Simulation summary

With DFT-HSE06, we obtain for gamma-CuBr a calculated smallest direct gap of 2.177 eV. Measurements on it find a band gap of 3.08 eV. Calculations on the (110) surface of HfSiO4 (space group I41/amd) (9.3 Å film) with HSE06@PBE yield a calculated smallest direct gap of 6.292 eV. With PBE+D3(BJ), we obtain for the (110) facet of CsCl-type CsH (space group No. 221) (t_film = 16.3 Å) a calculated smallest direct gap of 2.676 eV. In the lab, CsH (Fm-3m) shows a band gap of 4.4 eV (at zero pressure). With revPBE, we obtain for wurtzite CdTe (space group No. 186) a calculated smallest direct gap of 0.743 eV. When CdTe (P63mc) is measured, the band gap is 1.47 eV (film, UV-Vis absorption).